## CaY2Te4 in No. 10
a fit to the RPA's screening (on r²SCAN's bands) results
inverse range of the dielectric screening: 1.17 Å⁻¹

## BaGd2O4 in No. 62
r2SCAN results
frequency of the lowest Γ-point optical mode: 49 cm^-1

## CuCdAlTe3 in Cm, (010) surface
r2SCAN results
E_vac − E_VBM: 5.07 eV

## CsCl-type LiHg, (110)-oriented surface
r2SCAN results
work function: 3.56 eV

## Cu2Zn3Sb4O16 in No. 1
r²SCAN+U results
lattice thermal conductivity along the a axis at 300 K from the Boltzmann transport equation with r2SCAN+U: 1.19 W m⁻¹ K⁻¹
lattice contribution to the thermal conductivity along b at 300 K (Peierls–Boltzmann equation, r2SCAN with a Hubbard U correction): 1.06 W m⁻¹ K⁻¹
lattice thermal conductivity along the c axis at 300 K (BTE, r2SCAN+U): 1.49 W m⁻¹ K⁻¹
maximum directional κL at 300 K from the r2SCAN+U phonon Boltzmann transport equation: 1.76 W m⁻¹ K⁻¹
thermal-conductivity-weighted median phonon mean free path Λ50 at 300 K (Boltzmann transport, r2SCAN with Hubbard U): 16.5 nm
directionally averaged isotopically pure lattice thermal conductivity κ_lat at 300 K from the Boltzmann transport equation with r²SCAN+U: 1.36 W m⁻¹ K⁻¹

## Gd2WO6 in No. 19
r²SCAN+U results
calculated density: 8.14 g/cm³
energy above the convex hull of competing phases: 9 meV per atom

## kesterite Ag2ZnSnTe4
r²SCAN+rVV10 results
bulk modulus K: 47 GPa

## layered lithium trititanate
HSE06 results
net magnetization: 0.00 μB/atom

## V5GaC2 in No. 194
r²SCAN+rVV10, from the optical spectrum results
ħω_p (Drude): 3.48 eV

## LiTaO2 in No. 194
HSE06, on the structure from r²SCANh results
optical dielectric constant ε∞ calculated with HSE06: 7.16

## CdInPS in No. 160
HSE06 results
theoretical VBM–CBM gap: 1.53 eV

## ScInTe3 in Cmc21
r²SCAN+rVV10 results
atomic volume: 33.0 Å³ per atom

## Y3MnCo8 in No. 160
r2SCAN results
calculated density: 7.44 g/cm³
energy above the convex hull of competing phases: 52 meV per atom
atomisation energy per atom: 4.55 eV atom⁻¹
total density of states (TDOS) at EF: 0.82 per eV per atom

## germanium(IV) sulfide (GeS2) in No. 122, temperature: 300
Boltzmann equation in PBEsol results
isotropic average of κph at T = 300 K from the Peierls-Boltzmann equation at the PBEsol level: 4.84 W m⁻¹ K⁻¹
smallest principal value of the PBEsol BTE lattice thermal conductivity tensor at 300 K: 4.26 W m⁻¹ K⁻¹
PBEsol-BTE phonon thermal conductivity anisotropy factor (maximum/minimum) at T = 300 K: 1.40
mean relative phonon linewidth at 300 K (BTE, PBEsol): 0.81 %

## Ga3O3N in No. 166
Boltzmann equation in the hybrid HSE06 results
ratio of coherences' conductivity κC to total lattice thermal conductivity at 300 K (Boltzmann equation, HSE06): 3.51 %
anisotropy factor κ_lat(max)/κ_lat(min) at T = 300 K from the BTE with the HSE06 hybrid functional: 1.02
smallest eigenvalue of κ_lat (HSE06, phonon BTE, T = 300 K): 14.48 W m⁻¹ K⁻¹
mean relative phonon linewidth at 300 K (BTE, HSE06): 2.07 %
average κL at 300 K (HSE06, BTE): 14.57 W m⁻¹ K⁻¹
directionally averaged HSE06 κL at 300 K with 20 nm grains: 4.13 W m⁻¹ K⁻¹

## In3Te2Se2 in No. 166
r²SCAN+rVV10 results
bulk modulus K: 35 GPa

## MnPd6Sb in No. 123
r2SCAN results
remark: the magnetic order is undecided
net magnetization: 0.00 μB/atom

## Nb6MoRu in No. 139, (101)-oriented surface
r²SCAN+rVV10 results
surface energy per unit area: 3.06 J m⁻²

## SrAuGa in Imm2
r2SCAN results
net magnetization: 0.00 μB/atom

## CuPt2S4 in No. 10
Boltzmann equation in r²SCAN results
ratio of coherence conductivity κc to total lattice thermal conductivity κL at 300 K (BTE with the r2SCAN functional): 1.51 %
lattice thermal conductivity anisotropy ratio κ_max/κ_min at 300 K (BTE, r2SCAN): 1.46
lattice thermal conductivity along the least conductive direction at 300 K (BTE, r2SCAN): 8.04 W m⁻¹ K⁻¹
mean phonon Γ/ω at 300 K (r2SCAN BTE): 1.12 %

## Sc5Ru in No. 65
r2SCAN results
spin polarization P of the electric current (P < 0 for minority spin): 0.00 %
min. plasma freq. over all directions: 1.58 eV
largest plasma energy ħω_p along any direction: 2.26 eV
ρλ: 28.8 10⁻¹⁶ Ω m²
minimum ρλ over the transport axes: 21.7 10⁻¹⁶ Ω m²
ρλ along the worst axis: 45.1 10⁻¹⁶ Ω m²

## Cd2ZnTe3 in No. 9
r²SCAN, on the structure from HSEsol, of the electrons alone, at long wavelengths results
r2SCAN refractive index: 2.759
r2SCAN birefringence: 0.010

## lithium gallium oxide (LiGaO2) in No. 33
DD-RSH-CAM with spin-orbit coupling results
theoretical VBM–CBM gap: 7.16 eV
observed: band gap 5.6 eV (powder, optical band gap)

## Ti4ZnN2 in No. 63, (011)-oriented surface
r2SCAN results
surface energy per unit area: 2.23 J m⁻²